DFT results

crystal  space group  system  functional  remark  result  expt.
Ba2AgIn3Sn4  C222  Ga_Sn (site 1 of 3), 1 in every 12 substituted  MS1  doubtful: it includes the strain energy of another functional's geometry  substitution energy -0.13 eV  -
Ru3Pt2Ag  Cm  (010)-oriented surface, t_film = 5.4 Å  HSE06  -  calculated band gap 0.00 eV  -
ζ-Cu10Sn3  P63/m  In_Sn, 1 in every 6 substituted  PET-OMat-S (machine-learned potential)  -  substitution energy -0.03 eV  -
Mg5Zn3O8  P2/m  Li_Mg (site 2 of 3), 1 in every 10 substituted  LDA  doubtful: it includes the strain energy of another functional's geometry  substitution energy 3.39 eV  -
Mn2Ni4Zn3  C2/m  -  PBEsol  -  volume 11.6 Å³ per atom  -
Zr5Ti3Cd4Au4  Pm  -  r2SCAN  -  mean distance from Ti to its 9 nearest neighbours 2.961 Å; mean distance from Zr to its 9 nearest neighbours 3.012 Å  -
NbRh8  I4/mmm  -  LDA  -  density of states within about 0.2 eV of the Fermi level 1.149 states/eV per atom  -
V8Ir  I4/mmm  -  r2SCAN  -  volume 13.2 Å³ per atom  -
C  Fd-3m  -  SCC-DFTB+LJ (tight binding)  -  volume 5.7 Å³ per atom  volume = 5.67 Å³/atom (293 K, diffraction)
KGa  Pnma  -  MACE-MPA-0 (machine-learned potential)  -  formation energy -0.07 eV per atom  -
Y3PtAuAgIn3  P3  neutral H_i, 27-site supercell  r2SCAN  -  largest shift of a host atom 0.075 Å  -
Ti2AlSn  P4/mmm  Mo_Ti, 1 in every 16 substituted  OFR2  -  density of states within about 0.4 eV of the Fermi level 0.713 states/eV per atom  -
MgAg8In2  C2/m  -  r2SCAN  -  lattice constant a 15.12 Å; lattice constant b 4.119 Å; lattice constant c 6.710 Å; density 9.246 g/cm³; mean distance to the nearest neighbour 2.886 Å; β of the conventional cell 106.3 °  -
AgZnInSe3  Cm  -  HSE06  -  shortest distance between two atoms 2.428 Å  -
Y4N2Br3Cl3  Cm  -  SevenNet-l3i5+D3(BJ) (machine-learned potential)  -  shear modulus (Hill average) 16.79 GPa; Young's modulus (Hill average) 41.69 GPa; highest zone-centre vibration of the computed cell 574.4 cm⁻¹; energy of mixing from Y2NCl3 and Y2NBr3 in the C2/m structure 1.642 meV/atom; Poisson's ratio (Hill average) 0.242; longitudinal speed of sound in a polycrystal 3.417 km/s  -
TiRhAs  F-43m  (110)-oriented surface, t_film = 6.2 Å  HSE06  -  ionization energy 4.14 eV  -
Hf2O  P42/mnm  -  PBEsol  -  density of states within about 0.4 eV of the Fermi level 0.465 states/eV per atom  -
Ga6NP5  C222  -  HSE06  -  calculated widest gap near the Fermi level 1.653 eV; calculated gap between filled and empty levels 1.653 eV  -
Co3PtNi2  P3m1  -  PBEsol  -  bulk modulus 238 GPa  -
Zr4CoGa  P4/mcc  (101) surface, 8.3 Å film  r2SCAN+SOC  -  work function 3.60 eV  -
Cu2CdSnS4  Pmn21  P substituting for S (site 2 of 3), 6.25% P  r2SCAN  -  lattice constant a 7.817 Å; lattice constant b 6.734 Å; lattice constant c 6.449 Å; mean distance from the doped site to its 4 nearest neighbours 2.355 Å; change in volume per atom 0.072 %  -
Ca2AgIn  Fm-3m  (110)-oriented surface, t_film = 10.5 Å  PBEsol  -  surface energy 0.68 J/m²  -
Au3In3Sn2  Pmm2  -  WC  -  density of states within about 0.2 eV of the Fermi level 0.404 states/eV per atom  -
Ca3Mg2Au3  P-31m  neutral V_Ca, 48-site supercell  HISS  -  density of states within about 0.4 eV of the Fermi level 0.416 states/eV per atom  -